Within revPBE, the Ni-Fe compound Ni3Fe (space group C2/m, monoclinic) is found to have a magnetic moment per atom of 1.2 μB/atom. In the lab, Ni3Fe (Cu3Au type, Pm-3m) shows a saturation moment per atom of 1.2 μB (0 K, ordered state).

Within revTPSS, bismuth ruthenium iron oxide (Bi2RuFeO6) (space group R3, rhombohedral) is found to have a magnetic moment per atom of 0.4 μB/atom.

strontium cobalt manganese oxide (Sr2CoMnO5) (space group P4/mmm, tetragonal) (ε_[001] = +2.4%, uniaxial) was studied in BLYP, where its magnetic moment per atom equals 0.6 μB/atom.

Within PBE+U, FeMn2O4 (space group Imm2) is found to have a magnetic moment per atom of 0.1 μB/atom. In the lab, FeMn2O4 (spinel) shows a saturation moment per atom of 0.221 μB.

Within PBEsol, nickel chromium oxide (NiCrO4) (space group Cmcm, orthorhombic) is found to have a magnetic moment per atom of 0.3 μB/atom.

CoCr2VO6 (space group C2) was studied in r2SCAN, where its magnetic moment per atom equals 0.0 μB/atom.

Pt2VSe4Te2 (space group P-3m1, trigonal) was studied in PBE+D3(BJ), where its magnetic moment per atom equals 0.2 μB/atom.

Within LDA, fcc Co is found to have a magnetic moment per atom of 1.4 μB/atom. In the lab, it shows a saturation moment per atom of 1.7 μB (fcc, bulk phase value).

the Rh-Pt-Cu compound RhPtCu2 (space group P4/mmm, tetragonal) (in the unit cell of RhPtAl2) was studied in PBEsol, where its magnetic moment per atom equals 0.2 μB/atom.

FeOCl (space group P2/c, monoclinic) (ε_[100] = -1%, uniaxial) was studied in LDA+U, where its magnetic moment per atom equals 0.0 μB/atom.

Within PBE, post-perovskite IrCaO3 (-1% isotropic strain within the (001) plane) is found to have a magnetic moment per atom of 0.2 μB/atom. When unstrained IrCaO3 (Cmcm) is measured, the saturation moment per atom is 0.008 μB (polycrystal, 5 K, SQUID magnetometry).

Within PBE+U, gadolinium chromium copper germanide (GdCr2Cu4Ge6) (space group Cmm2, orthorhombic) is found to have a magnetic moment per atom of 0.5 μB/atom.